Ba<sub>3</sub>YN<sub>3</sub> [C2/m, no. 12] by r²SCAN -> atomic volume 29 A^3/atom
ZnWN2 [P63mc] by HSE06 -> theoretical E<sub>g</sub> 0.4 eV
HfZn(100) [Pm-3m, no. 221] by r²SCAN -> surface energy 2.1 J m-2
alpha-sodium aluminate by r²SCAN -> net magnetic moment μ 0.0 Bohr magnetons per atom
Tc<sub>3</sub>Mn<sub>2</sub>C [P4<sub>1</sub>32, no. 213] by r²SCAN -> ΔE<sub>f</sub> -0.1 eV/atom
YCu<sub>4</sub>Au [F-43m, no. 216] by r²SCAN -> atomic volume 15 A^3/atom
O3-LiVO<sub>2</sub> by r²SCAN+U -> ΔE<sub>f</sub> -2.5 eV/atom
K<sub>4</sub>Mg<sub>2</sub>OsNbO<sub>6</sub>F<sub>6</sub> [I4/mmm, no. 139] by r²SCAN+rVV10 -> largest local moment 1.13 Bohr magnetons, saturation magnetisation μ_0M_s 0.00 T, lowest energy among non-FM spin configurations, referenced to FM -90 meV per magnetic atom
Sc<sub>2</sub>Nb<sub>3</sub>Mn<sub>9</sub>Al [Imma, no. 74] by PBEsol -> atomic volume 13 A^3/atom
Mg2SiO4 [Fd-3m] by r²SCAN+rVV10 -> shear modulus 130 GPa, Young's modulus 320 GPa; vs observed: shear modulus 119 GPa (ringwoodite); Mg2SiO4 (Pnma): Young's modulus 198 GPa (296 K, from the bulk modulus and Poisson's ratio measured by Chung)
InTaN [P3m1, no. 156] by r²SCAN -> net magnetic moment μ 0.0 Bohr magnetons per atom
Cd2SeI2 [P-3m1] by r²SCAN+D4 (remark: the crystal is unstable) -> ΔE<sub>rxn</sub> for decomposition yielding solid iodine 0.97 eV per I atom
KYO<sub>2</sub>(0001) [R-3m, no. 166] by r²SCAN+rVV10 -> surface energy 0.9 J m-2
Ti<sub>3</sub>AlP<sub>4</sub> [P6<sub>3</sub>/mmc, no. 194] by r²SCAN+rVV10 -> crystallographic density D<sub>x</sub> 3.88 g/cm^3, energy relative to competing phases 216 meV atom⁻¹, cohesive energy of the solid 5.05 eV/atom, electronic density of states at the Fermi level N(E<sub>F</sub>) 0.34 per eV per atom
V<sub>6</sub>InGa(111) [Pm-3, no. 200] by r²SCAN -> workfunction 3.9 eV
ScTi<sub>4</sub>CoPd<sub>14</sub> [P4/mmm, no. 123] by PBEsol (remark: the magnetic order is undecided) -> largest local moment 1.26 Bohr magnetons, saturation magnetisation μ_0M_s 0.04 T, unsigned degree of spin polarisation at E<sub>F</sub> 70 %, lowest energy among non-FM spin configurations, referenced to FM 0.0 meV per magnetic atom
YBiSnO6 [P2/c] by r²SCAN+rVV10 -> crystallographic density D<sub>x</sub> 7.47 g/cm^3, energy relative to competing phases 10 meV atom⁻¹, cohesive energy of the solid 5.22 eV/atom
CaGa<sub>5</sub>Si<sub>3</sub> [Pm, no. 6] by r²SCAN -> ΔE<sub>f</sub> -0.1 eV/atom
Ca<sub>3</sub>RhBi<sub>3</sub> [Immm, no. 71] by r²SCAN -> atomic volume 29 A^3/atom
V3Mn [R-3m], double counting: fixed, bands: pbesol, kelvin: 600 by PBEsol+DMFT at 600 K with a fixed double counting -> magnetic-ion character at the poorer band edge in DMFT, set to 0 if gapless or if a wide band determines the gap 0.00 %, DMFT lasting moment m averaged over the Mn sites 0.22 Bohr magnetons
Fr<sub>8</sub>Te<sub>3</sub> [Pm-3m, no. 221] by r²SCAN+rVV10 -> ΔE<sub>f</sub> -0.9 eV/atom
lanthanum rhodate (LaRhO<sub>3</sub>) [Pnma, no. 62] by G0W0 with spin-orbit coupling -> theoretical E<sub>g</sub> 1.6 eV; vs observed: band gap 1.6 eV (perovskite, approximate value)
Mn6Ga2Ge [C2/m] by r²SCAN -> shear modulus 58 GPa, Young's modulus 141 GPa
W<sub>2</sub>Fe<sub>6</sub>C [Pmmm, no. 47], transition: Curie by r²SCAN linear response -> mean-field Curie temperature from linear-response theory 1895 K, Curie-Weiss temperature from linear response 1866 K, energy width of the spin-wave dispersion from a linear-response (LR) calculation 701 meV, spin-wave stiffness D from linear response 518 meV Å²